Calculated properties

YAgSn<sub>2</sub>S<sub>4</sub> (P2/m, monoclinic), uniaxial strain ε = -2% along [001] by LDA => volume 21.5 Å³/atom
Sr4ZnCuO6 (C2/m) by r²SCAN => lowest optical phonon at the zone centre (negative if imaginary) 105.4 cm⁻¹
Al4SiC4 (P63mc), +0.75% uniaxial strain along [11-20] by r2SCAN+D3(BJ)-ATM => static dielectric constant 14.4
MgHg<sub>3</sub>O<sub>4</sub> (Cmmm, orthorhombic) by r²SCAN => formation energy -0.86 eV/atom
Mg3Pt2Au (P4/mmm), +0.75% biaxial strain in the (110) plane by PET-OMAD-S (machine-learned potential) => energy relative to the unstrained cell 0.919 meV/atom, mean in-plane stress, positive in tension 1.224 GPa
Pt<sub>2</sub>Cu<sub>2</sub>InSn (I4mm, tetragonal) by LDA => volume 16.1 Å³/atom
IrRuCu<sub>2</sub>Al<sub>4</sub> (Cmm2, orthorhombic) by mBEEF => density of states within about 0.2 eV of the Fermi level 0.317 states/eV per atom
antifluorite dimagnesium carbide, ε<sub>biax</sub> = +1.5% in the (001) plane by vdW-DF-cx => lowest optical phonon at the zone centre (negative if imaginary) 355.2 cm⁻¹
BaCdS<sub>2</sub> (R-3m, rhombohedral) by HSE06 => volume 39.0 Å³/atom [observed: BaCdS2 (Pnma): volume = 26.38 Å³/atom (diffraction)]
Cr<sub>2</sub>S<sub>3</sub>Se (P3m1, trigonal), pressurized to 4 GPa by r2SCAN+D3(BJ) => change in volume -7.206 %
MgBiSbF<sub>8</sub> (Cm, monoclinic) by r2SCAN+D4+SOC (remark: doubtful) => hole mass (harmonic mean over directions) 2.289 m_e
Cs<sub>2</sub>KRbAu<sub>2</sub>P<sub>2</sub> (Pm, monoclinic) by AM05 => formation energy -0.41 eV/atom